First-principles data

* cubic Cd₂RbCsBr₆ [Fm3̄m]: r2SCAN meta-GGA electron effective mass 0.19 m_0
* Sn₃S₂Se₄, Fe atom occupying a Sn lattice site (next to 3 S and 3 Se) in a sheet, 1 in 9: SevenNet-0 (machine-learned potential) energy of substitution 0.60 eV
* monoclinic Mo₂W₂S₂Te₅Se [Pm]: PET-OMAD-S+D3(BJ) (machine-learned potential) K_0 68 GPa
* orthorhombic Nb₂CN [Imm2]: DFT (PBEsol) E_form -0.83 eV/atom
* (001) cubic In surface [Im3̄m], 9.5 Å film: PET-MAD-S 1.6 (machine-learned potential) surface energy σ 0.46 J/m² [experiment: In (I4/mmm): mean surface energy 0.63 J/m² (generally measured just below melting point)]
* tetragonal Al₃Cu₂Co [P4/mmm], neutral Co-on-Al antisite defect (next to 6 Al and 8 Cu), 24-atom cell: DFT (PBEsol) average outward breathing displacement of the defect's nearest neighbours -0.021 Å, maximum host-atom displacement Δr_max 0.062 Å
* AgO [P42/mmc], Li substituting for Ag, 25% Li: DFT (PBE) (remark: doubtful: the average over energy may be far from the value at the Fermi level itself, and can even change the other way) mean density of states in a window of roughly ±0.4 eV centred on E_F 0.357 states/eV per atom
* (111) fluorite-type CoSi₂ surface, 15.5 Å film: DFT (PBE) average nearest-neighbor distance 2.308 Å, vertical distance between the film's topmost and bottommost nuclei 13.73 Å, minimum nearest-neighbour distance 2.288 Å
* monoclinic GaIn₃P₂As₂ [Pm], neutral vacant As site (next to 1 Ga and 3 In), 32-atom cell, from the pure elements: MACE-MPA-0 (machine-learned potential) defect formation energy 1.56 eV
* tetragonal Co₂B [I4/mcm]: optB88-vdW mean density of states in a window of roughly ±0.2 eV centred on E_F 1.071 states/eV per atom, degree of spin polarisation around E_F -49.37 %, maximum site-projected spin moment 0.880 μ_B [experiment: ordered moment 0.764 μB (for Co, saturation magnetization)]
* (010) orthorhombic CsI₃ surface [Pnma], 10.2 Å film: DFT-LDA (remark: doubtful: it includes the strain energy of another functional's geometry) surface energy σ 0.12 J/m²
* KNbO3 [Amm2], neutral Nb vacancy, under -1% of biaxial strain in the (100) plane, 30-atom cell, from the pure elements: MACE-MPA-0 (machine-learned potential) defect formation energy 12.54 eV
* monoclinic Ti₂SrBaO₆ [Pm], neutral vacant Ti site, 30-atom cell: DFT (PBEsol) total spin moment per cell 4 μ_B, maximum site-projected spin moment 0.605 μ_B
* (100) tetragonal Al₃Li surface [I4/mmm], 6.1 Å film: PW91 electron work function 4.11 eV
* AuSn, (10-10) film, about 8 Å thick, with Cu for the outermost Sn: DFT (PBEsol) (remark: doubtful) thickness t measured between outermost atomic centres 3.279 Å
* TaWS4 [Pm], sheet, 1 layer: r2SCAN+D3(BJ) energy of cleavage 0.49 J/m²
* cubic MoLiCsO₄: DFT (PBEsol) a-axis lattice constant 8.406 Å
* (100) orthorhombic NbW surface [Cmmm], 6.4 Å film: DFT-LDA mean density of states in a window of roughly ±0.2 eV centred on E_F 1.806 states/eV per atom
* (100) monoclinic Ni₂GeSi surface [P2₁], 13.6 Å film: RPBE (remark: doubtful: it includes the strain energy of another functional's geometry) surface energy σ 0.25 J/m²
* trigonal ZnMgO₂ [P3m1], neutral native Mg interstitial, 36-atom cell: DFT (PBEsol) maximum host-atom displacement Δr_max 2.625 Å
* hexagonal Ni₂La₂I [P6̄m2]: DFT (PBEsol) mean density of states in a window of roughly ±0.2 eV centred on E_F 0.920 states/eV per atom
* trigonal SnTiSe₄ [P3m1], Bi atom occupying a Sn lattice site, 1 in 4: DFT-LDA (remark: doubtful: it includes the strain energy of another functional's geometry) energy of substitution 1.08 eV
* CaMgC2N4 [C2/m], Na substituting for Ca, 1 in 4: DFT (PBEsol) (remark: doubtful) total spin moment per cell 0.495 μ_B, maximum site-projected spin moment 0.033 μ_B
* (112̄0) hexagonal VHfN₂ surface [P6̄m2], 5.3 Å film: r2SCAN meta-GGA (remark: doubtful: it includes the strain energy of another functional's geometry) surface energy σ 1.46 J/m²